Simulation summary

| crystal | space group | system | observed | functional | remark | result |
|---|---|---|---|---|---|---|
| Fe3GaAl2 | P4/mmm | - | - | MACE-MPA-0 (machine-learned potential) | - | formation energy -0.24 eV/atom |
| PbHg₃S₄ | P4̄3m | - | - | GGA-PBEsol | - | hole mass (harmonic mean over directions) 1.397 m_e; shear modulus (Hill average) 7.21 GPa; Young's modulus (Hill average) 20.69 GPa; elastic constant C11 61.45 GPa; elastic constant C12 48.59 GPa |
| C₁₈H₁₀Cl₂N₂O₄ | P2₁/c | at 6 gigapascals | C18H10Cl2N2O4 (P21/c) at ambient pressure: volume = 10.73 Å³/atom (305 K, diffraction) | r²SCAN+rVV10 | - | volume 8.3 Å³/atom |
| CoAu₂Sn₂ | P3m1 | - | - | PET-OMat-S (machine-learned potential) | doubtful: it relaxed to a cell whose proportions differ from the given one's by over 8% | volume 20.3 Å³/atom |
| PrNi₅ | P6/mmm | ε_biax = +2.4% in the (0001) plane, all other strains zero | - | GGA-PBEsol | - | mean distance to the nearest neighbour 2.489 Å; shortest distance from Pr to its first shell of neighbours 2.830 Å; longest distance from Pr to its first shell of neighbours 3.141 Å |
| HfTiRhAg₃ | P4mm | - | - | r²SCAN | - | net magnetic moment 0.11 μB/atom |
| In₂Al₃P₄Sb | Imm2 | - | - | r²SCAN | - | longitudinal speed of sound in a polycrystal 5.758 km/s; transverse speed of sound in a polycrystal 3.240 km/s; elastic Debye temperature 371.4 K |
| Fe₂ZnAl | I4/mmm | spin-restricted | - | WC | - | density of states within about 0.4 eV of the Fermi level 1.540 states/eV per atom |